Calculated properties

At the PET-OMat-S (machine-learned potential) level, cubic NiTiSi (F-43m, #216) (at 10 GPa) shows an average κ$_L$ at room temperature of 42.20 W m⁻¹ K⁻¹ and an isotopically pure lattice thermal conductivity κ$_{pure}$ at room temperature, averaged over x, y and z of 47.92 W m⁻¹ K⁻¹.

At the PBEsol level, AlAs shows an average κ$_L$ at room temperature of 72.93 W m⁻¹ K⁻¹ and an isotopically pure lattice thermal conductivity κ$_{pure}$ at room temperature, averaged over x, y and z of 72.93 W m⁻¹ K⁻¹. Experiment gives it a thermal conductivity of 98 W/(m K) (300 K).

At the PET-MAD-S 1.6 (machine-learned potential) level, Al2BAs3 (P3m1) shows an average κ$_L$ at room temperature of 47.94 W m⁻¹ K⁻¹, a lattice contribution to the thermal conductivity normal to the c axis at room temperature of 49.10 W m⁻¹ K⁻¹, a lattice thermal conductivity in the c direction at room temperature of 45.61 W m⁻¹ K⁻¹ and an isotopically pure lattice thermal conductivity κ$_{pure}$ at room temperature, averaged over x, y and z of 48.19 W m⁻¹ K⁻¹.

According to PET-OMAD-S (machine-learned potential), rhombohedral AlBN$_2$ (R3m, #160) (-1% uniaxial strain along [0001]) has an average κ$_L$ at room temperature of 33.15 W m⁻¹ K⁻¹, a lattice contribution to the thermal conductivity normal to the c axis at room temperature of 29.06 W m⁻¹ K⁻¹, a lattice thermal conductivity in the c direction at room temperature of 41.33 W m⁻¹ K⁻¹ and an isotopically pure lattice thermal conductivity κ$_{pure}$ at room temperature, averaged over x, y and z of 33.54 W m⁻¹ K⁻¹.

At the PET-OMat-S (machine-learned potential) level, antifluorite Na2S (Fm-3m) shows an average κ$_L$ at room temperature of 4.484 W m⁻¹ K⁻¹ and an isotopically pure lattice thermal conductivity κ$_{pure}$ at room temperature, averaged over x, y and z of 4.493 W m⁻¹ K⁻¹.

According to PBEsol, rock-salt LiCl (Fm-3m, #225) (at 6 GPa) (remark: doubtful) has an average κ$_L$ at room temperature of 11.63 W m⁻¹ K⁻¹ and an isotopically pure lattice thermal conductivity κ$_{pure}$ at room temperature, averaged over x, y and z of 12.18 W m⁻¹ K⁻¹.

According to PET-OMAD-S (machine-learned potential), half-Heusler TiCoSb (F-43m) has an average κ$_L$ at room temperature of 18.43 W m⁻¹ K⁻¹ and an isotopically pure lattice thermal conductivity κ$_{pure}$ at room temperature, averaged over x, y and z of 18.77 W m⁻¹ K⁻¹. As measured, it has a thermal conductivity of 24 W/(m K) (half-Heusler, 298 K).

According to PBEsol, BN (F-43m) (at 8 GPa) has an average κ$_L$ at room temperature of 992.2 W m⁻¹ K⁻¹ and an isotopically pure lattice thermal conductivity κ$_{pure}$ at room temperature, averaged over x, y and z of 2057 W m⁻¹ K⁻¹. Measurements on BN (cubic, F-43m) at ambient pressure find a thermal conductivity of 6 W/(cm K), or 600 W/(m K) (300 K).

At the PBEsol level, GaP shows an average κ$_L$ at room temperature of 100.7 W m⁻¹ K⁻¹ and an isotopically pure lattice thermal conductivity κ$_{pure}$ at room temperature, averaged over x, y and z of 112.7 W m⁻¹ K⁻¹. As measured, GaP (F-43m) has a thermal conductivity of 100 W/(m K) (300 K).

At the PET-OMAD-S (machine-learned potential) level, rhombohedral ordered Ga$_{0.5}$Al$_{0.5}$N (R3m, #160) shows an average κ$_L$ at room temperature of 103.0 W m⁻¹ K⁻¹, a lattice contribution to the thermal conductivity normal to the c axis at room temperature of 128.2 W m⁻¹ K⁻¹ and an isotopically pure lattice thermal conductivity κ$_{pure}$ at room temperature, averaged over x, y and z of 111.0 W m⁻¹ K⁻¹.

At the PET-OMat-S (machine-learned potential) level, ScInN2 (P3m1) (remark: doubtful) shows an average κ$_L$ at room temperature of 38.83 W m⁻¹ K⁻¹, a lattice contribution to the thermal conductivity normal to the c axis at room temperature of 48.05 W m⁻¹ K⁻¹, a lattice thermal conductivity in the c direction at room temperature of 20.40 W m⁻¹ K⁻¹ and an isotopically pure lattice thermal conductivity κ$_{pure}$ at room temperature, averaged over x, y and z of 38.95 W m⁻¹ K⁻¹.

According to PET-OMAD-S (machine-learned potential), tetragonal In$_2$MgGeN$_4$ (I-4, #82) (remark: doubtful) has an average κ$_L$ at room temperature of 37.69 W m⁻¹ K⁻¹, a lattice contribution to the thermal conductivity normal to the c axis at room temperature of 38.44 W m⁻¹ K⁻¹, a lattice thermal conductivity in the c direction at room temperature of 36.18 W m⁻¹ K⁻¹ and an isotopically pure lattice thermal conductivity κ$_{pure}$ at room temperature, averaged over x, y and z of 38.47 W m⁻¹ K⁻¹.

At the PET-MAD-S 1.6+D3(BJ) (machine-learned potential) level, tetragonal ZnNaAs (P4/nmm, #129) shows an average κ$_L$ at room temperature of 3.058 W m⁻¹ K⁻¹, a lattice contribution to the thermal conductivity normal to the c axis at room temperature of 3.592 W m⁻¹ K⁻¹, a lattice thermal conductivity in the c direction at room temperature of 1.991 W m⁻¹ K⁻¹ and an isotopically pure lattice thermal conductivity κ$_{pure}$ at room temperature, averaged over x, y and z of 3.082 W m⁻¹ K⁻¹.

At the PBEsol level, zinc-blende ZnS shows an average κ$_L$ at room temperature of 41.77 W m⁻¹ K⁻¹ and an isotopically pure lattice thermal conductivity κ$_{pure}$ at room temperature, averaged over x, y and z of 48.33 W m⁻¹ K⁻¹. In the lab, it shows a thermal conductivity of 27 W/(m K) (300 K).

At the PET-OMat-S (machine-learned potential) level, tetragonal ZnSr$_2$N$_2$ (I4/mmm, #139) (at 20 GPa) shows an average κ$_L$ at room temperature of 13.28 W m⁻¹ K⁻¹, a lattice contribution to the thermal conductivity normal to the c axis at room temperature of 12.67 W m⁻¹ K⁻¹, a lattice thermal conductivity in the c direction at room temperature of 14.49 W m⁻¹ K⁻¹ and an isotopically pure lattice thermal conductivity κ$_{pure}$ at room temperature, averaged over x, y and z of 13.73 W m⁻¹ K⁻¹.

At the PBEsol level, zinc-blende BP (F-43m, #216) (at 2 GPa) shows an average κ$_L$ at room temperature of 540.2 W m⁻¹ K⁻¹ and an isotopically pure lattice thermal conductivity κ$_{pure}$ at room temperature, averaged over x, y and z of 608.1 W m⁻¹ K⁻¹. Experiment gives BP (F-43m) at ambient pressure a thermal conductivity of 350 W/(m K) (300 K).